Computed values

## Ca2SrS3 (#164)
DFT (LDA) results
average electron effective mass: 0.39 m_e

## Al2BeSiN4 (#121)
AM05 results
mean clamped-ion dielectric constant: 4.594
n_∞ (orientational average): 2.143
optical anisotropy Δn (n_e − n_o): -0.001

## VSTe (P3m1)
PBEsol+SOC results
near-Fermi-level density of states (DOS, window half-width ≈ 0.2 eV): 0.885 states/eV per atom
maximum atom-resolved spin moment: 1.125 Bohr magnetons
largest single-atom μ_orb (magnitude): 0.013 Bohr magnetons

## laitakarite (Bi4Se3) (#166), -3% uniaxial deformation along [1-100]
GFN1-xTB (tight binding) results
strain-induced change in total energy: 3.930 meV per atom
uniaxial stress σ (positive in tension): -1.488 GPa

## TaScO4 (#36)
DFT (r2SCAN) results
theoretical density: 6.348 g/cm3
⟨d_NN⟩: 1.951 Å
a: 3.725 Å
unit cell dimension b: 15.63 Å
lattice parameter c: 5.211 Å
mean distance between the scandium site and the 9 closest atoms: 2.490 Å

## PbMn3 (#221)
HISS results
remark: not the ground state
minimum optical phonon frequency ω_min at the Γ point (imaginary modes negative): 111.1 cm^-1

## BiAcRb2S4 (#10), at p = 6 GPa
DFT (r2SCAN) results
minimum optical phonon frequency ω_min at the Γ point (imaginary modes negative): 41.66 cm^-1
mean clamped-ion dielectric constant: 5.471
n_∞ (orientational average): 2.339

## PtTa5 (#12)
SevenNet-0 (machine-learned potential) results
cell volume per atom: 17.8 Å³ per atom

## Pt8MoCrV2 (#69)
GAM results
remark: not the ground state; doubtful
near-Fermi-level density of states (DOS, window half-width ≈ 0.4 eV): 0.858 states/eV per atom
degree of spin polarisation around E_F: 11.90 %
maximum atom-resolved spin moment: 2.737 Bohr magnetons

## Cd3HgS4 (R3m)
DFT (r2SCAN) results
cell volume per atom: 25.5 Å³ per atom

## Hf3Ba4O10 (#139), at p = 2 GPa
r2SCAN+D3(BJ) results
remark: without LO-TO splitting
top zone-centre optical mode: 732 cm^-1

## Ag2Mg2Ca (#139), under biaxial strain of +2% in the (100) plane, other dimensions fixed
DFT (PBEsol) results
minimum optical phonon frequency ω_min at the Γ point (imaginary modes negative): 77.97 cm^-1

## CdGa2O4 (P-42m), +2.4% biaxial strain in the (001) plane
DFT (PBEsol) results
computed energy band gap: 1.40 eV
experiment: unstrained CdGa2O4 (Fd-3m): band gap = 3.5 eV (powder, diffuse reflectance)

## MnRhCaSi2 (#119)
DFT (PBEsol) results
computed energy band gap: 0.00 eV

## AlB3N3P (#160)
DFT (PBEsol) results
formation energy per atom: -0.70 eV per atom

## L10 FeNi, +1% equibiaxial strain in (110)
hybrid DFT (HSE06) results
remark: doubtful: it relaxed to a cell whose proportions differ from the given one's by over 8%
minimum optical phonon frequency ω_min at the Γ point (imaginary modes negative): 207.7 cm^-1

## SnS (#156)
optB88-vdW results
remark: doubtful: it relaxed to a cell whose proportions differ from the given one's by over 8%
formation energy per atom: -0.63 eV per atom
experiment: SnS (Pnma): formation enthalpy = -100 kJ/mol

## GaAl3Fe2 (#5), -1% equibiaxial strain in (001)
DFT (r2SCAN) results
cell volume per atom: 12.4 Å³ per atom

## Ag2HgSiS4 (#121)
DFT (r2SCAN) results
Hill shear modulus: 16.46 GPa
E_VRH: 45.42 GPa
elastic stiffness constant C11: 77.85 GPa
elastic stiffness constant C12: 56.45 GPa
elastic stiffness constant C13: 54.93 GPa

## rutile GeO2 (P42/mnm), +6.75% shear strain between [001] and [110]
B3LYP results
remark: without LO-TO splitting
top zone-centre optical mode: 842 cm^-1
experiment: unstrained GeO2 (rutile, P42/mnm): highest zone-centre phonon = 870 cm⁻¹ (single crystal, nonpolarized backscattering Raman)

## Al5CuRh4 (#123)
DFT (LDA) results
remark: doubtful: it includes the strain energy of another functional's geometry
formation energy per atom: -0.93 eV per atom

## Al5CoLa (#123)
PET-OMat-S (machine-learned potential) results
formation energy per atom: -0.38 eV per atom

## Mn3Co4Ge (I4/mmm), +1.6% biaxial strain in the (100) plane
hybrid DFT (HSE06) results
near-Fermi-level density of states (DOS, window half-width ≈ 0.2 eV): 0.429 states/eV per atom
degree of spin polarisation around E_F: -37.03 %
maximum atom-resolved spin moment: 3.925 Bohr magnetons

## Zn3CdSe3Te (#160)
Stillinger-Weber (force field) results
minimum optical phonon frequency ω_min at the Γ point (imaginary modes negative): 96.14 cm^-1

## AlCuIrTi (#216)
DFT (PBEsol) results
room-temperature resistivity: 71.6 μΩ·cm

## MnGe (P213), at 5 GPa
DFT (r2SCAN) results
a: 4.717 Å
theoretical density: 8.075 g/cm3
⟨d_NN⟩: 2.410 Å
shortest Ge–X distance (X in the first shell): 2.410 Å
maximum first-shell bond length around germanium: 2.920 Å
volumetric change: -5.123 %
experiment: MnGe (cubic B20 (FeSi type), P213) at ambient pressure: a = 4.797 Å (single crystal X-ray diffraction)

## PbCaSe2 (#123), lattice fixed to that of SrPbSe2
DFT (PBEsol) results
minimum optical phonon frequency ω_min at the Γ point (imaginary modes negative): 42.06 cm^-1

## ZrGe (#63), +1.5% equibiaxial strain in (001)
HSE12 results
near-Fermi-level density of states (DOS, window half-width ≈ 0.2 eV): 0.254 states/eV per atom
average Fermi velocity: 5.201 10⁵ m/s
strain-induced change in total energy: 6.639 meV per atom
mean in-plane stress (negative in compression): 3.584 GPa

## Pb3BiZr4La4 (#107)
PET-MAD-S 1.6 (machine-learned potential) results
shear sound speed (polycrystalline): 1.895 km s⁻¹
elastic-constant Debye temperature T_D: 203.9 K

## AgScTe2 (#113)
DFT (LDA) results
cell volume per atom: 24.7 Å³ per atom

## NaAgS (Cmme)
MACE-MPA-0 (machine-learned potential) results
minimum optical phonon frequency ω_min at the Γ point (imaginary modes negative): 42.34 cm^-1

## Al2RhTi (#99)
DFT (PBEsol) results
near-Fermi-level density of states (DOS, window half-width ≈ 0.2 eV): 0.772 states/eV per atom
average Fermi velocity: 2.336 10⁵ m/s
elastic stiffness constant C11: 144.6 GPa
elastic stiffness constant C12: 158.3 GPa
elastic stiffness constant C13: 133.7 GPa
elastic stiffness constant C33: 166.6 GPa